Cu$_{3}$Mg$_{2}$CdSb$_{4}$ (space group P$\bar{4}$2m) (pressure: 6 GPa) was studied in DFT (PBE), where its density of states within about 0.2 eV of the Fermi level equals 0.341 states/eV per atom.
In the lab, MnNiSb (F-43m) shows an ordered moment of 3.79 μB (for Mn, 15 K, polarized neutron scattering). Within DFT (PBEsol), half-Heusler MnNiSb (space group F-43m) is found to have a density of states within about 0.2 eV of the Fermi level of 0.240 states/eV per atom, a mean Fermi velocity of 8.179 10⁵ m/s, a spin polarisation near the Fermi level of 93.31 % and a largest spin moment on one atom of 3.618 μB.
Within DFT (PBEsol), IrPtCu$_{6}$ (space group P$\bar{6}$m2) is found to have a density of states within about 0.2 eV of the Fermi level of 0.612 states/eV per atom.
PtNiGeSi (space group P2$_{1}$/m) (-2.25% equibiaxial strain in (100)) was studied in DFT (PBEsol), where its density of states within about 0.2 eV of the Fermi level equals 0.320 states/eV per atom.
SrAl$_{4}$ (space group I4/mmm) ((110) biaxial strain, ε$_{∥}$ = +3%, ε$_{⊥}$ = 0) was studied in r2SCAN+D4, where its density of states within about 0.2 eV of the Fermi level equals 0.254 states/eV per atom.
TlGaAs$_{2}$ (space group P4/mmm) was studied in DFT (PBEsol) (remark: doubtful: the k-mesh, or the interpolation on it, may be too coarse), where its density of states within about 0.2 eV of the Fermi level equals 0.521 states/eV per atom and its mean Fermi velocity equals 6.906 10⁵ m/s.
Within DFT (PBEsol), Ru$_{3}$Ni (space group Immm) (pressure: 3 GPa) is found to have a density of states within about 0.2 eV of the Fermi level of 1.098 states/eV per atom and a mean Fermi velocity of 3.488 10⁵ m/s.
TiTa$_{2}$Nb$_{2}$Ru$_{5}$ (space group P4/mmm) (pressure: 2.5 GPa) was studied in DFT (PBEsol), where its density of states within about 0.2 eV of the Fermi level equals 0.889 states/eV per atom.